[CHGNet 0.3.0 (machine-learned potential)] In3AlN4 [R3m]: shear modulus (Hill average) = 22.46 GPa, Young's modulus (Hill average) = 63.36 GPa, elastic constant C11 = 162.5 GPa, elastic constant C12 = 84.20 GPa, elastic constant C13 = 91.45 GPa, elastic constant C33 = 217.6 GPa
[PBE] L12 Fe3Pd [Pm-3m]: volume = 13 Å³ per atom; vs experiment: volume = 13.91 Å³/atom (diffraction)
[HSE06] CuAu-I ordered InGaAs2 [P-4m2], -0.8% biaxial strain in the (001) plane: calculated band gap = 0.7 eV; vs experiment: Ga0.5In0.5As (alloy, F-43m): band gap = 0.72 eV (polycrystal, 300 K, direct, n = 5e16 to 2.5e18 cm-3, photoconductivity)
[MACE-MPA-0 (machine-learned potential)] Pb2FeH6 [Fm-3m]: shear modulus (Hill average) = 6.41 GPa, Young's modulus (Hill average) = 18.57 GPa, elastic constant C11 = 85.90 GPa, elastic constant C12 = 45.16 GPa, elastic constant C44 = 2.17 GPa, Poisson's ratio (Hill average) = 0.447
[PBEsol] PtNi3 [R-3m], no spin (remark: doubtful): density of states within about 0.4 eV of the Fermi level = 1.996 states/eV per atom
[PET-OMat-S (machine-learned potential)] Ru2Co [Fmmm]: volume = 13 Å³ per atom
[PBEsol] B2 ScAl [Pm-3m]: lattice constant a = 3.342 Å, density = 3.201 g/cm³, mean distance to the nearest neighbour = 2.894 Å, shortest distance from Al to its first shell of neighbours = 2.894 Å, longest distance from Al to its first shell of neighbours = 2.894 Å; vs experiment: a = 3.45 Å (CsCl type, 298 K)
[HSE03] Sr2ZrSnO6 [I4/m]: calculated band gap = 5.3 eV
[PBEsol] K2Li8NbVO10 [P1]: calculated band gap = 2.2 eV
[PBEsol] CdZnSSe [Pmm2]: volume = 23 Å³ per atom
[PET-MAD-S 1.6 (machine-learned potential)] LiAlS2 [P3m1]: elastic constant C44 = 14.22 GPa
[PBEsol] Zn2NCl [P3m1]: volume = 16 Å³ per atom
[HSE06@PBE] Hf5SiN8 [R-3m]: calculated smallest direct gap = 2.481 eV
[PBE] NaCl-type SnAs (remark: doubtful): density of states within about 0.2 eV of the Fermi level = 0.347 states/eV per atom
[PBEsol] δ-ZrH2 [Fm-3m]: density of states within about 0.2 eV of the Fermi level = 0.469 states/eV per atom, mean Fermi velocity = 2.560 10⁵ m/s
[PBEsol] RbO [P6_3/mmc]: volume = 21 Å³ per atom
[PBE] In2GaAlO6 [R3]: formation energy = -1.9 eV per atom
[PBE] CuIn2Se3Br [P1], +2% uniaxial strain along [100], other dimensions held: calculated smallest direct gap = 0.579 eV
[MACE-MPA-0 (machine-learned potential)] MnFe2Pd4Ni5 [Pmm2], +2.4% biaxial strain in the (100) plane, other dimensions held: energy relative to the unstrained cell = 16.58 meV/atom, mean in-plane stress, positive in tension = 8.041 GPa
[rev-vdW-DF2] MoVS4 [P-6m2], +1% uniaxial strain along [1-100]: magnetic moment = 0.1 μB per atom
[PBEsol] KLiSe2 [P6_3/mmc] (remark: without LO-TO splitting): highest zone-center phonon = 243 cm⁻¹
[MACE-MPA-0 (machine-learned potential)] CaZnPt3O8 [R3m] (remark: without LO-TO splitting): highest zone-center phonon = 596 cm⁻¹
[PET-OMAD-S+D3(BJ) (machine-learned potential)] Y3Ge6N11 [P4bm], +0.5% biaxial strain in the (001) plane: energy relative to the unstrained cell = 0.366 meV/atom, mean in-plane stress, positive in tension = 0.850 GPa
[PET-OMAD-S (machine-learned potential)] MgCd5Se3Te3 [P3m1]: shear modulus (Hill average) = 13.23 GPa, Young's modulus (Hill average) = 36.06 GPa, elastic constant C11 = 65.80 GPa, elastic constant C12 = 34.95 GPa, elastic constant C13 = 30.44 GPa, elastic constant C33 = 70.42 GPa